First-principles data

Crystal, Space group, measured, Functional, Electronic contribution to the dielectric constant from r2SCAN
NaLi2AsO4, Pmn21, -, r²SCAN, 2.59
orthorhombic bismuth selenobromide, "Pnma, #62", -, r²SCAN, 8.57
orthorhombic Rb₂GaB₅O₁₀·4H₂O, "C222₁, #20", -, r²SCAN, 2.25
defect stannite zinc indium selenide, -, "ZnIn2Se4 (I-4): electronic permittivity 6.84 (film, nanostructure, transmittance and reflectance)", r²SCAN, 6.86
orthorhombic BBe₃F₃O₃, "Cmc2₁, #36", -, r²SCAN, 1.84
trigonal O₆PbSi₂, "P3̄1m, #162", -, r²SCAN, 4.42
rhombohedral BiSe₃Si, "R3̄, #148", -, r²SCAN, 9.64
LiBaVO4, P63, -, r²SCAN, 3.22
rhombohedral Ba₃Ge₂O₄Te₃, "R3m, #160", -, r²SCAN, 4.87
triclinic HgO₅TeTl₃, "P1̄, #2", -, r²SCAN, 6.61
K2NiF4-type cesium tetrachlorocadmate, -, -, r²SCAN, 2.78
gamma-Ge3N4, Fd-3m, -, r²SCAN, 6.31
orthorhombic LiO₄ScZr, "Pmc2₁, #26", -, r²SCAN, 3.99
RbReO4, I41/a, -, r²SCAN, 2.61
NaBeAs, P63/mmc, -, r²SCAN, 7.07
tetragonal Ag₃Al₂ITe₄, "I4̄m2, #119", -, r²SCAN, 6.86
rhombohedral Cu₃K₂NaP₂, "R3m, #160", -, r²SCAN, 8.04
triclinic Cs₃F₄S₂Sb, "P1, #1", -, r²SCAN, 2.87
tetragonal Br₄MgTl₂, "I4/mmm, #139", -, r²SCAN, 4.00
hexagonal Cs₂O₃Po, "P6₃, #173", -, r²SCAN, 2.96
monoclinic I₄La₂Se, "C2/m, #12", -, r²SCAN, 6.07
Sn2IF3, Cmcm, -, r²SCAN, 4.57
rhombohedral MgO₆Ti₂Zn, "R3, #146", -, r²SCAN, 4.86
cubic Cl₆Cs₂LiSc, "Fm3̄m, #225", -, r²SCAN, 3.03